First-principles data

Calculations on Ba3O2Te (P-3m1, No. 164) with r2SCAN meta-GGA yield a volume per atom of 27.3 Å3/atom.
With DFT (PBEsol), we obtain for Cs2AuCl (R3m, No. 160) a volume per atom of 42.4 Å3/atom.
With DFT (PBEsol), we obtain for Ge7STe6 (R-3m, No. 166) a volume per atom of 24.7 Å3/atom.
With SOGGA11, we obtain for Ga3AlAs4 (Amm2, No. 38) a volume per atom of 22.8 Å3/atom.
Calculations on Lu4Se3O4 (Amm2, No. 38) with PBEsol0 yield a volume per atom of 16.6 Å3/atom.
Calculations on InPdF3 (Pm-3m, No. 221) with HSE06 hybrid DFT yield a volume per atom of 15.8 Å3/atom.
Calculations on TiCuZn (P63/mmc) with r2SCAN meta-GGA yield a volume per atom of 13.9 Å3/atom.
With r²SCAN+SOC, we obtain for Mg4CuGa (I422) (-3% biaxial strain in the (100) plane) a volume per atom of 18.5 Å3/atom.
Calculations on SnGeTe2 (P4/mmm, No. 123) with LAK yield a volume per atom of 31.7 Å3/atom.
With SevenNet-l3i5 (machine-learned potential), we obtain for OsSi2 (P4/mmm, No. 123) a volume per atom of 14.7 Å3/atom.
Calculations on Ba3MgO (Pm-3m, No. 221) with HSE06 hybrid DFT yield a volume per atom of 35.1 Å3/atom.
Calculations on BaFe2O6 (P-31m) with DFT (PBEsol) (remark: not the ground state) yield a volume per atom of 13.1 Å3/atom.
Calculations on Al4P3As (P-4m2, No. 115) (uniaxial strain ε = -1.6% along [100]) with OFR2 yield a volume per atom of 20.8 Å3/atom.
With DFT (PBEsol), we obtain for LaZn2Al2 (I4/mmm, No. 139) a volume per atom of 19.3 Å3/atom. As measured, LaZn2Al2 (I4/mmm) has a volume of 20.29 Å³/atom (diffraction).
Calculations on La2C2N4ClF (Pm) with r²SCAN+SOC yield a volume per atom of 15.3 Å3/atom.
With MACE-MPA-0+D3(BJ) (machine-learned potential), we obtain for In2Al2NP3 (Amm2, No. 38) ((001)-plane biaxial strain: -1.5%) a volume per atom of 19.4 Å3/atom.
With HSE06 hybrid DFT, we obtain for Pb3Si5 (I-42m, No. 121) a volume per atom of 26.7 Å3/atom.
Calculations on Hg6SeSTe4 (C2, No. 5) with r2SCAN meta-GGA yield a volume per atom of 31.1 Å3/atom.
Calculations on CrAl4 (Im-3m, No. 229) with r2SCAN meta-GGA yield a volume per atom of 18.2 Å3/atom.
Calculations on CsZn4BiAs2 (P4/mmm, No. 123) (uniaxial strain ε = -1% along [001]) with r2SCAN meta-GGA yield a volume per atom of 25.2 Å3/atom.
Calculations on AgAuBr3Cl (Cc) with SevenNet-0+D3(BJ) (machine-learned potential) yield a volume per atom of 26.4 Å3/atom.
Calculations on Ni5CuAl4 (P4/mmm, No. 123) with PET-OMat-S (machine-learned potential) yield a volume per atom of 11.8 Å3/atom.
Calculations on Pt5Cu4 (I4/mmm, No. 139) with MACE-MPA-0 (machine-learned potential) yield a volume per atom of 14.1 Å3/atom.
Calculations on CsAuCaTe2 (Cmme, No. 67) with SevenNet-0 (machine-learned potential) yield a volume per atom of 42.2 Å3/atom.